DFT results

Formula & Space group & Case & Functional & Remark & Result & expt. \\
\hline
ScO$_2$ & P4$_2$/mnm, No. 136 & - & HISS & - & D(E) averaged from about 0.2 eV below to about 0.2 eV above E$_F$ 0.807 states/eV per atom; relative energy vs. the C2/m polymorph 811.2 meV per atom & - \\
TaSe$_2$ & R$\bar{3}$m, No. 166 & under biaxial strain of -1.6% in the (0001) plane & rev-vdW-DF2 & - & D(E) averaged from about 0.2 eV below to about 0.2 eV above E$_F$ 0.524 states/eV per atom; average band velocity magnitude at E$_F$ 5.374 10⁵ m/s; strain-induced change in total energy 5.317 meV per atom; mean in-plane stress σ$_∥$ (positive = tensile) -2.452 GPa & - \\
Ta$_2$WS$_2$Se$_4$ & P3m1, No. 156 & - & r2SCAN+D3(BJ) & - & D(E) averaged from about 0.2 eV below to about 0.2 eV above E$_F$ 0.517 states/eV per atom & - \\
Hf2Mn & C2/m & on the lattice of Hf2Mo & HSE12s & - & D(E) averaged from about 0.2 eV below to about 0.2 eV above E$_F$ 0.727 states/eV per atom; spin polarisation near the Fermi level -0.95 %; maximum site-projected spin moment 4.069 Bohr magnetons & - \\
ordered Co$_2$Ge$_{0.5}$Si$_{0.5}$ & P4/mmm, No. 123 & - & PBEsol+SOC & - & D(E) averaged from about 0.2 eV below to about 0.2 eV above E$_F$ 1.525 states/eV per atom; maximum site-projected spin moment 0.309 Bohr magnetons; maximum absolute local orbital moment 0.031 Bohr magnetons & - \\
In$_4$La$_3$Ge$_2$ & C2/m, No. 12 & - & HSEsol & - & D(E) averaged from about 0.2 eV below to about 0.2 eV above E$_F$ 0.297 states/eV per atom & - \\
TiSe$_2$ & P6$_3$mc, No. 186 & under biaxial strain of +0.8% in the (0001) plane & r2SCAN+D3(BJ) & - & D(E) averaged from about 0.2 eV below to about 0.2 eV above E$_F$ 0.249 states/eV per atom; strain-induced change in total energy 1.062 meV per atom; mean in-plane stress σ$_∥$ (positive = tensile) 1.117 GPa & - \\
Ta5W4Ni & P4/mmm & - & HSE06 & - & D(E) averaged from about 0.2 eV below to about 0.2 eV above E$_F$ 0.623 states/eV per atom & - \\
Co$_2$Gd$_2$B$_3$C & P1, No. 1 & under 3 GPa & HSEsol & - & D(E) averaged from about 0.2 eV below to about 0.2 eV above E$_F$ 0.270 states/eV per atom; spin polarisation near the Fermi level 8.34 %; maximum site-projected spin moment 7.023 Bohr magnetons & - \\
Cu2GeS3 & Imm2 & +1% biaxial strain in the (001) plane & r²SCAN & - & D(E) averaged from about 0.2 eV below to about 0.2 eV above E$_F$ 0.070 states/eV per atom & - \\
La4AsPTe2 & Pmm2 & -3% biaxial strain in the (001) plane, other dimensions held & r²SCAN & - & D(E) averaged from about 0.2 eV below to about 0.2 eV above E$_F$ 0.322 states/eV per atom; strain-induced change in total energy 28.66 meV per atom; mean in-plane stress σ$_∥$ (positive = tensile) -5.233 GPa & - \\
MnFe2MgN & P4/mmm & +2% biaxial strain in the (001) plane & r²SCAN & doubtful: it relaxed to a cell whose proportions differ from the given one's by over 8% & D(E) averaged from about 0.2 eV below to about 0.2 eV above E$_F$ 0.537 states/eV per atom; spin polarisation near the Fermi level -78.98 %; maximum site-projected spin moment 3.261 Bohr magnetons; orbital part of the moment on the most strongly magnetic element 0.039 Bohr magnetons; strain-induced change in total energy 10.79 meV per atom; mean in-plane stress σ$_∥$ (positive = tensile) 6.551 GPa & - \\
L10 FeNi & - & ε_[110] = +2.25%, uniaxial & r²SCAN & - & D(E) averaged from about 0.2 eV below to about 0.2 eV above E$_F$ 0.611 states/eV per atom; average band velocity magnitude at E$_F$ 5.264 10⁵ m/s; spin polarisation near the Fermi level -55.91 %; maximum site-projected spin moment 2.956 Bohr magnetons & unstrained FeNi (alloy, Fm-3m): ordered moment 2.6 μB (for Fe, neutron diffuse scattering) \\
NpAsS & P4/nmm, No. 129 & - & HSE06 & - & D(E) averaged from about 0.2 eV below to about 0.2 eV above E$_F$ 0.216 states/eV per atom; spin polarisation near the Fermi level 39.15 %; maximum site-projected spin moment 3.515 Bohr magnetons & - \\
β-W-type InNb$_3$ & - & - & SCAN & - & D(E) averaged from about 0.2 eV below to about 0.2 eV above E$_F$ 1.444 states/eV per atom & - \\
SnTi3C2Se2 & P3m1 & - & MS-PBEl & - & D(E) averaged from about 0.2 eV below to about 0.2 eV above E$_F$ 0.343 states/eV per atom & - \\
Co$_7$Pd$_3$ & C2/m, No. 12 & - & r²SCAN & - & D(E) averaged from about 0.2 eV below to about 0.2 eV above E$_F$ 0.750 states/eV per atom; spin polarisation near the Fermi level -67.72 %; maximum site-projected spin moment 2.117 Bohr magnetons & - \\
Pt$_2$YGe$_2$ & P4/nmm, No. 129 & under 9 GPa & HISS+SOC & - & D(E) averaged from about 0.2 eV below to about 0.2 eV above E$_F$ 0.343 states/eV per atom & - \\
VCuZn2 & P4/mmm & - & N12 & not the ground state & D(E) averaged from about 0.2 eV below to about 0.2 eV above E$_F$ 0.919 states/eV per atom; average band velocity magnitude at E$_F$ 2.636 10⁵ m/s; spin polarisation near the Fermi level -24.58 %; arithmetic mean of the Voigt and Reuss shear moduli 54.94 GPa; Young's modulus E in the Hill approximation 141.9 GPa; C11 152.7 GPa & - \\
CaPdAl6 & P4/mmm & - & revTPSS & - & D(E) averaged from about 0.2 eV below to about 0.2 eV above E$_F$ 0.290 states/eV per atom & - \\
NiPtFeMn & P4mm, No. 99 & - & rSCAN & not the ground state & D(E) averaged from about 0.2 eV below to about 0.2 eV above E$_F$ 0.833 states/eV per atom; average band velocity magnitude at E$_F$ 2.935 10⁵ m/s; spin polarisation near the Fermi level -64.75 %; maximum site-projected spin moment 3.974 Bohr magnetons & - \\
SnTi$_2$N & P6$_3$/mmc, No. 194 & under biaxial strain of -2% in the (0001) plane & PBEsol & - & D(E) averaged from about 0.2 eV below to about 0.2 eV above E$_F$ 0.666 states/eV per atom; strain-induced change in total energy 3.063 meV per atom; mean in-plane stress σ$_∥$ (positive = tensile) -2.118 GPa & - \\
Cr$_2$YGe$_2$ & I4/mmm, No. 139 & constrained to the YCr$_2$Si$_2$ lattice & r²SCAN & - & D(E) averaged from about 0.2 eV below to about 0.2 eV above E$_F$ 0.406 states/eV per atom; maximum site-projected spin moment 3.244 Bohr magnetons & - \\
BiAgLaF & P4/nmm, No. 129 & - & WC & - & D(E) averaged from about 0.2 eV below to about 0.2 eV above E$_F$ 0.039 states/eV per atom & - \\
Pd$_5$Pt$_2$Fe$_2$Mn & P4/mmm, No. 123 & - & BEEF-vdW & - & D(E) averaged from about 0.2 eV below to about 0.2 eV above E$_F$ 0.840 states/eV per atom; spin polarisation near the Fermi level -32.97 %; maximum site-projected spin moment 3.893 Bohr magnetons & - \\
NiY$_5$Se$_4$ & I4/m, No. 87 & under biaxial strain of +1.6% in the (001) plane & HSE06 & - & D(E) averaged from about 0.2 eV below to about 0.2 eV above E$_F$ 0.594 states/eV per atom; strain-induced change in total energy 6.043 meV per atom; mean in-plane stress σ$_∥$ (positive = tensile) 2.391 GPa & - \\
ordered In$_{0.5}$Ga$_{0.5}$Bi & C2/m, No. 12 & under biaxial strain of +2.4% in the (001) plane & LDA & - & D(E) averaged from about 0.2 eV below to about 0.2 eV above E$_F$ 0.431 states/eV per atom & - \\
Pt$_4$MnNb$_5$ & P4/mmm, No. 123 & constrained to the Nb$_5$MnRh$_4$ lattice & LDA & - & D(E) averaged from about 0.2 eV below to about 0.2 eV above E$_F$ 0.907 states/eV per atom & - \\
Hf6GaN & R-3 & - & r²SCAN & - & D(E) averaged from about 0.2 eV below to about 0.2 eV above E$_F$ 0.686 states/eV per atom & - \\
PtRb$_2$F$_5$ & P4/mmm, No. 123 & - & PBEsol & - & D(E) averaged from about 0.2 eV below to about 0.2 eV above E$_F$ 0.058 states/eV per atom & - \\
AgNi$_2$IrO$_6$ & R3, No. 146 & - & r²SCAN & doubtful & D(E) averaged from about 0.2 eV below to about 0.2 eV above E$_F$ 0.581 states/eV per atom; spin polarisation near the Fermi level -10.39 %; maximum site-projected spin moment 1.437 Bohr magnetons & - \\
Ni$_2$Ru$_3$La & P6/mmm, No. 191 & - & r²SCAN & - & D(E) averaged from about 0.2 eV below to about 0.2 eV above E$_F$ 1.098 states/eV per atom; arithmetic mean of the Voigt and Reuss shear moduli 49.96 GPa; Young's modulus E in the Hill approximation 137.7 GPa; C11 245.8 GPa; C12 188.4 GPa; C13 133.3 GPa & - \\